PET-MAD-S 1.6 (machine-learned potential) run on Cd3ZnMg2Se3Te3 (space group Cm, No. 8) finished: volume = 30.1 Å³ per atom
MACE-MPA-0 (machine-learned potential) run on MnB2 (space group Cmmm, No. 65) (remark: not the ground state; doubtful: it relaxed to a cell whose proportions differ from the given one's by over 8%) finished: volume = 7.1 Å³ per atom [measured: MnB2 (P6/mmm): volume 7.92 Å³/atom (diffraction)]
HSE06+D3 run on Al2Ba2Se5 (space group P-3m1, No. 164) finished: volume = 30.1 Å³ per atom
HSE06 run on Hg4Cd3ZnMg4 (space group P-43m, No. 215) finished: volume = 24.1 Å³ per atom